DFT results

1. Al2GaScN4 in Pmm2, orthorhombic, +1% biaxial strain in the (001) plane: DFT (LDA) calculated smallest direct gap 2.622 eV
2. AlWO4 in C2/m, monoclinic, +0.5% biaxial strain in the (010) plane: DFT (r2SCAN) volume 10 Å³ per atom; vs experimental value: unstrained AlWO4 (C2/m): volume = 9.78 Å³/atom (diffraction)
3. Ga2LiNaTe4 in I-4, tetragonal: r2SCAN+D3(BJ) (remark: without LO-TO splitting) highest zone-center phonon 267 cm⁻¹
4. 1T-HfS2, +1.5% uniaxial strain along [11-20]: HSE06+D3(BJ) calculated band gap 1.9 eV; vs experimental value: unstrained HfS2 (P-3m1): band gap = 2.06 eV (20 K, transmittance and thermoreflectance)
5. Heusler SnRu2Mn: OFR2 (remark: not the ground state) formation energy -0.1 eV per atom
6. PtKO6I in P312, trigonal, +0.75% biaxial strain in the (11-20) plane: hybrid DFT (HSE06) calculated band gap 3.9 eV
7. CrNi2 in Cmcm: r2SCAN+rVV10 volume 10 Å³ per atom
8. BaMoPO6 in P312: rMS-RPBEl (remark: not the ground state) electron effective mass 1.15 electron masses
9. TlLiI2 in Cmcm, orthorhombic: DFT (r2SCAN) hole mass (harmonic mean over directions) 0.551 m_e
10. ZnFeZr2 in P4/mmm, tetragonal: DFT (r2SCAN) density of states within about 0.2 eV of the Fermi level 0.695 states/eV per atom, mean Fermi velocity 3.133 10⁵ m/s, spin polarisation near the Fermi level -2.43 %, shear modulus (Hill average) 36.82 GPa, Young's modulus (Hill average) 99.15 GPa, elastic constant C11 168.2 GPa
11. A15 Nb3Sn in Pm-3n: DFT-PBEsol density 9.093 g/cm³, mean distance to the nearest neighbour 2.705 Å, lattice constant a 5.256 Å, mean distance from Sn to its 12 nearest neighbours 2.938 Å; vs experimental value: density = 8.92 g/cm³ (Cr3Si type, from X-ray cell, X-ray density), a = 5.29 Å (X-ray diffraction)
12. CaWO4 in P2/c: DFT-PBEsol (remark: without LO-TO splitting) highest zone-center phonon 888 cm⁻¹; vs experimental value: CaWO4 (scheelite, I41/a): highest zone-centre phonon = 912 cm⁻¹ (quoted from earlier observation)
13. cubic CaZrF6 in Fm-3m, +2.4% biaxial strain in the (001) plane, other dimensions held: hybrid DFT (HSE06) calculated smallest direct gap 9.076 eV
14. Co2NbB2 in I4/mmm, tetragonal: hybrid DFT (HSE06) density of states within about 0.2 eV of the Fermi level 0.371 states/eV per atom
15. TiCdLiNaO4 in I-4, tetragonal: MS-PBEl hole mass (harmonic mean over directions) 2.955 m_e
16. TiBi2PbO6 in R3, rhombohedral: DFT (r2SCAN) (remark: without LO-TO splitting) highest zone-center phonon 619 cm⁻¹